Computed values

Ag3Ge (Pm-3m) by r2SCAN -> computed Eg 0.00 eV
Mn2PtAl3 (#47), 90° spin-spiral state by LDA -> computed Eg 0.00 eV
ZnSb2 (#164), constrained to the CdSb2 lattice by HSE06 -> computed Eg 0.00 eV
MgNi2O3 (#71) by r2SCAN (remark: doubtful) -> computed Eg 1.22 eV
B20 CoSi (P213), +3% biaxial strain in the (110) plane, other dimensions held by PBEsol -> computed Eg 0.00 eV
C2H6IAs (Pbca) by rVV10 -> computed Eg 2.50 eV
La2AgN2O (#12) by HSE06 -> computed Eg 0.77 eV
Na2TlInBr4 (P2/m), P2/m order with 62% unlike pairs by HSE06 -> computed Eg 1.84 eV
BiSc3O6 (#148), constrained to the YSc3O6 lattice by r2SCAN0 -> computed Eg 5.06 eV
Mg2HgSe2Te (#8) by CAM-B3LYP -> computed Eg 4.54 eV
MnFe2Co4Pt2 (#156), (0001) biaxial strain, ε = -2% by HSE06 -> computed Eg 0.00 eV
Ca2TaIr4Si3 (#115) by rev-vdW-DF2 -> computed Eg 0.00 eV
MgZnSSe (#6), (001) biaxial strain, ε = -0.8% by evGW0@r2SCAN -> computed Eg 3.78 eV
MnSnS4 (#10), ↑↓↑↓ spin stacking of (001) planes by HSE06 -> computed Eg 0.78 eV
CsMg4SbAs2 (P4/mmm) by mBEEF -> computed Eg 1.55 eV
ScSe4 (#124) by rSCAN -> computed Eg 0.00 eV
Ba2AlGeP (#11) by PBE0 -> computed Eg 1.31 eV
LaFeSi (#129), +3% biaxial strain in (100), no Poisson relaxation by MN15-L -> computed Eg 0.00 eV
ZnTiH6 (#166) by rSCAN -> computed Eg 0.00 eV
YNaPb2S4 (#10) by WC -> computed Eg 1.20 eV
ordered Hf0.5Ti0.5Te2 (#13) by HSE06+D3(BJ) -> computed Eg 0.00 eV
Sn2Cd2Se3Te (#12), at 1 GPa by PBEsol -> computed Eg 0.00 eV
SrPdIn3Ga (Cm) by HSE06 -> computed Eg 0.00 eV
moschelite (HgI), at 0.5 GPa by M06-SX -> computed Eg 2.43 eV [expt.: HgI (I4/mmm): band gap 2.37 eV (at 300 K, by optical absorption, on a single crystal)]
LuNiC2 (#129), constrained to the ScNiC2 lattice by PBEsol -> computed Eg 0.00 eV
ordered Rb0.5K0.5C (#25) by HSEsol -> computed Eg 4.54 eV
Mg2Sn5S5Se2 (#160), (10-10) biaxial strain, ε = -2.4% by r2SCAN -> computed Eg 0.00 eV
Cr6AgSe8 (#148) by PBEsol -> computed Eg 0.00 eV
MgPdAu6 (#139) by TPSS -> computed Eg 0.00 eV
Co3Ni3Pt2 (#47) by PBEsol -> computed Eg 0.00 eV
ZnGa2AsPO7 (R3) by sX-LDA -> computed Eg 3.63 eV
PtSi2O4 (P21/c) by r2SCAN+rVV10 (remark: doubtful: two programs disagree under rev-vdW-DF2) -> computed Eg 0.98 eV